Computed values

Calculations on the (103) facet of orthorhombic RhFeZnO4 in Imma with r2SCAN+U (remark: may be polar) yield a surface energy per unit area of 1.58 J/m2.

With r2SCAN, we obtain for the (301) facet of tetragonal GaCu8 in I4/mmm a surface energy per unit area of 1.44 J/m2.

Calculations on the (100) facet of orthorhombic Ti3CaO7 in Pnma with r2SCAN+U yield an E_vac − E_VBM of 5.28 eV.

Calculations on the (10-14) facet of dolomite-type BaTiB2O6 with r2SCAN yield a surface energy per unit area of 0.64 J/m2.

Measurements on NbLiRb2S4 (P-1) find a volume of 27.91 Å³/atom (diffraction). With r2SCAN+rVV10, we obtain for orthorhombic NbLiRb2S4 in Fddd an average volume per atom of 28.8 Å³ per atom.

When AlSiP3 (Pnma) is measured, the volume is 17.61 Å³/atom (diffraction). Calculations on orthorhombic AlSiP3 in Pnma with r2SCAN yield an average volume per atom of 17.8 Å³ per atom.

Calculations on rhombohedral Co15Fe2La2 in R-3m with r2SCAN yield a calculated E_gap of 0.00 eV.

With HSE06, we obtain for tetragonal In2GeS in I-42d a calculated smallest direct gap of 0.59 eV, a crystal density of 4.98 g/cm³ and an E_compound − E_competing phases of 37 meV/atom.

With r2SCAN, we obtain for tetragonal Mg5SeS4 in I4/mmm a total magnetic moment per atom of 0.00 Bohr magnetons per atom.

With r2SCAN, we obtain for triclinic Ag6SiF12 in P-1 an average volume per atom of 14.2 Å³ per atom.

Calculations on tetragonal AlZn2CuTe4 in I-42m with AFQMC on cohesion (against r2SCAN) yield a change in cohesive energy on going from DFT to auxiliary-field QMC of 0.02 eV per atom.

With HSE06, we obtain for Hf15SiO32 in P1 a heat of formation of -3.54 eV per atom.